{"formula": "rhombohedral BaNiS₂O₈", "sg": "R3̄", "xc": "DFT-LDA", "total magnetic moment per atom [μB per atom]": 0.17}
{"formula": "triclinic CaMn₂NbO₆", "sg": "P1", "xc": "r2SCAN meta-GGA", "total magnetic moment per atom [μB per atom]": 0.10}
{"formula": "tetragonal USn₃", "sg": "P4/mmm", "xc": "MGGAC", "total magnetic moment per atom [μB per atom]": 0.00}
{"formula": "tetragonal PuGa", "sg": "I4/mmm", "case": "ε_[110] = +2.25%, uniaxial", "xc": "r2SCAN meta-GGA", "total magnetic moment per atom [μB per atom]": 2.75}
{"formula": "EuPtGe3", "sg": "I4mm", "xc": "GGA-PBEsol", "total magnetic moment per atom [μB per atom]": 1.36, "experimental value": "saturation moment per atom 1.3 μB (BaNiSn3-type tetragonal, single crystal, in a saturating field, 1.85 K, magnetisation)"}
{"formula": "tetragonal UGeSe", "sg": "I4/mmm", "case": "ε_[001] = +0.5%, uniaxial", "xc": "HISS", "total magnetic moment per atom [μB per atom]": 0.81}
{"formula": "CrHf2NbN4", "sg": "C2/m", "xc": "r2SCAN meta-GGA", "total magnetic moment per atom [μB per atom]": 0.33}
{"formula": "orthorhombic AgMnTiS₄", "sg": "Imma", "case": "+3% biaxial (001) strain at constant perpendicular cell length", "xc": "r2SCAN meta-GGA", "total magnetic moment per atom [μB per atom]": 0.00}
{"formula": "orthorhombic Ca₂MnO₃", "sg": "Immm", "case": "uniaxial strain ∥ [010]: +3.6%, transverse dimensions constant", "xc": "r2SCAN meta-GGA", "total magnetic moment per atom [μB per atom]": 0.00}
{"formula": "cubic Cs₂KCoF₆", "sg": "Fm3̄m", "xc": "r2SCAN meta-GGA", "total magnetic moment per atom [μB per atom]": 0.40}
{"formula": "Cr2TiW2N5", "sg": "P3m1", "xc": "r2SCAN meta-GGA", "total magnetic moment per atom [μB per atom]": 0.25}
{"formula": "Sc2IrCo", "sg": "I41/amd", "xc": "optPBE-vdW", "total magnetic moment per atom [μB per atom]": 0.06}
{"formula": "tetragonal Fe₇Pd", "sg": "I4/mmm", "case": "in the Fe₇Ni lattice", "xc": "r2SCAN meta-GGA", "total magnetic moment per atom [μB per atom]": 2.44}
{"formula": "monoclinic FeCo₃Si₂", "sg": "Cm", "case": "Cm-type order, 38% pairs of dissimilar atoms", "xc": "r2SCAN meta-GGA", "remark": "doubtful: the cell isn't fully relaxed", "total magnetic moment per atom [μB per atom]": 0.99}
{"formula": "Li2BaCrO4", "sg": "I-42m", "xc": "HSE06 hybrid DFT", "total magnetic moment per atom [μB per atom]": 0.25}
{"formula": "tetragonal Ir₂CoPt", "sg": "P4mm", "case": "90° magnetic spiral", "xc": "GGA-PBEsol", "total magnetic moment per atom [μB per atom]": 0.00}
{"formula": "rhombohedral Co₃Ni₂Cu₂", "sg": "R3m", "xc": "r2SCAN meta-GGA", "total magnetic moment per atom [μB per atom]": 0.96}
{"formula": "monoclinic Hf₂VTe₆", "sg": "C2/m", "xc": "rVV10", "total magnetic moment per atom [μB per atom]": 0.18}
{"formula": "monoclinic Ru₂Co₃Pd₂", "sg": "C2/m", "xc": "HSE12s", "total magnetic moment per atom [μB per atom]": 1.63}
{"formula": "TiMn2Te6", "sg": "C2/m", "case": "+1.5% shear strain between [010] and [001]", "xc": "rev-vdW-DF2", "total magnetic moment per atom [μB per atom]": 0.54}
{"formula": "trigonal InMnVF₆", "sg": "P312", "case": "uniaxial strain ∥ [112̄0]: -3.6%, transverse dimensions constant", "xc": "rMS-RPBEl", "total magnetic moment per atom [μB per atom]": 0.78}
{"formula": "tetragonal U₂RuGa₈", "sg": "P4/mmm", "case": "ε_[001] = +0.8%, uniaxial", "xc": "PBEsol+SOC", "remark": "not the ground state; doubtful", "total magnetic moment per atom [μB per atom]": 0.21}
{"formula": "rhombohedral Ti₂Co₃Cu", "sg": "R3̄m", "xc": "GGA-PBEsol", "total magnetic moment per atom [μB per atom]": 0.18}
{"formula": "orthorhombic FePd₂", "sg": "Pnma", "xc": "OFR2", "total magnetic moment per atom [μB per atom]": 1.28}
{"formula": "trigonal MoSbF₆", "sg": "P3̄", "xc": "DFT-LDA", "remark": "not the ground state; doubtful: the cells may be in different spin or electronic states, so their differences needn't come from the stated change", "total magnetic moment per atom [μB per atom]": 0.29}
{"formula": "cubic MnGa₄", "sg": "Im3̄m", "case": "[110]–[001] shear strain: +1.5%", "xc": "r²SCAN+rVV10", "remark": "not the ground state", "total magnetic moment per atom [μB per atom]": 0.17}
{"formula": "cubic TiRhCoTl", "sg": "F4̄3m", "xc": "r²SCAN+SOC", "total magnetic moment per atom [μB per atom]": 0.28}
{"formula": "trigonal HfMo₂CrN₄", "sg": "P3m1", "xc": "MGGAC", "total magnetic moment per atom [μB per atom]": 0.34}
{"formula": "CoLi7", "sg": "Fm-3m", "xc": "r2SCAN meta-GGA", "remark": "not the ground state", "total magnetic moment per atom [μB per atom]": 0.21}
{"formula": "Cs3RhO4", "sg": "I4/mmm", "xc": "GGA-PBEsol", "total magnetic moment per atom [μB per atom]": 0.25}
{"formula": "rhombohedral NaHoS₂", "sg": "R3̄m", "xc": "HSE06 hybrid DFT", "remark": "not the ground state", "total magnetic moment per atom [μB per atom]": 1.00}
{"formula": "tetragonal Ti₂CoAg", "sg": "I4/mmm", "xc": "r2SCAN meta-GGA", "remark": "doubtful", "total magnetic moment per atom [μB per atom]": 0.41}